Simulation summary

Crystal; Space group; System; Functional; Remark; Result; expt.
CrWCl₂F₄; C2/m, monoclinic; -; HISS; -; highest spin moment of any atom 3.279 μB; -
Cu₂NiSiO₄; P2/m, monoclinic; +1.6% uniaxial strain along [001], other dimensions held; PBEsol; -; "highest spin moment of any atom 1.513 μB; E(ε) − E(0) 3.774 meV per atom; σ (uniaxial, tension positive) 7.489 GPa"; -
MnGa2Se4; I-4; -3.6% biaxial strain in the (001) plane; PBEsol; -; "highest spin moment of any atom 4.137 μB; E(ε) − E(0) 9.812 meV per atom; average in-plane normal stress (+ tensile, − compressive) -1.927 GPa"; unstrained MnGa2Se4 (I-4): ordered moment 4.8 μB (for Mn, neutron powder diffraction at 4.2 and 3 K)
Li₃UO₄; I4/mmm, tetragonal; -; HISS; -; highest spin moment of any atom 0.809 μB; -
MnS2; R-3m; -; r²SCAN+rVV10; -; highest spin moment of any atom 3.107 μB; MnS2 (pyrite, Pa-3): ordered moment 5 μB (for Mn)
CsVTe2; C2/c; -; HSE06; -; highest spin moment of any atom 2.148 μB; -
CuSiO₃ (copper(II) metasilicate); Pmma, orthorhombic; -1% biaxial strain in the (001) plane; rVV10; not the ground state; "highest spin moment of any atom 0.664 μB; E(ε) − E(0) 1.245 meV per atom; average in-plane normal stress (+ tensile, − compressive) -1.704 GPa"; -
FeCo₃Ga₄; P4/mmm, tetragonal; -; rVV10; -; highest spin moment of any atom 1.731 μB; -
DyMn₂O₆; P3̄1m, trigonal; -; TASK; -; highest spin moment of any atom 5.049 μB; -
CaMn₂NAs; Cmcm, orthorhombic; -; HSE06; doubtful: it relaxed to a cell whose proportions differ from the given one's by over 8%; highest spin moment of any atom 3.750 μB; -
MgVI₄; P2/m, monoclinic; -; SCAN0; -; highest spin moment of any atom 2.700 μB; -
MoTlOCl4; C2; -; PBEsol+SOC; -; "highest spin moment of any atom 0.767 μB; maximum absolute local orbital moment 0.033 μB"; -